Computed values

Measurements on InP (F-43m) find a volume of 25.41 Å³/atom (diffraction). LDA predicts that InP (space group P-6m2, no. 187) has a volume of 20 Å^3/atom.
Experiment gives MgTiO3 (R-3) a longitudinal speed of sound of 8.38 km/s (ilmenite structure, polycrystal), a transverse speed of sound of 4.49 km/s (ilmenite structure, polycrystal) and a Debye temperature of 687 K (from elastic constants, from the density and sound velocities measured by Liebermann). rigid-ion Morse (force field) predicts that ilmenite MgTiO3 has an elastic constant C44 of 56.61 GPa, a ν_VRH of 0.293, a longitudinal acoustic velocity (polycrystalline average) of 8.454 km/s, a transverse wave speed cT in a polycrystalline solid of 4.571 km/s and a Debye temperature from elastic wave velocities of 692.1 K.
PET-OMAD-S (machine-learned potential) predicts that Mn3Ir (space group P63/mmc) (+0.8% biaxial strain in the (10-10) plane) has a strain energy Es of 2.451 meV/atom and an average in-plane normal stress (+ tensile, − compressive) of 4.238 GPa.
MACE-MPA-0 (machine-learned potential) predicts that Nb2CoAl (space group F-43m, no. 216) has a volume of 15 Å^3/atom.
r2SCAN predicts that CrCo3Ge2O8 (space group Imma) has a maximum atom-resolved spin moment of 3.120 μ_B.
LDA predicts that SnGeSe2 (space group P4/mmm, no. 123) has a volume of 23 Å^3/atom.
r2SCAN gives Co3PdCu2 (space group P3m1) a magnetic moment of 1.0 μB/atom.
GFN1-xTB (tight binding) predicts that rock-salt AlP (space group Fm-3m, no. 225) has a GH of 40.74 GPa, a VRH-averaged elastic modulus E of 105.8 GPa, an elastic constant C11 of 162.2 GPa, an elastic constant C12 of 50.35 GPa and an elastic constant C44 of 32.90 GPa.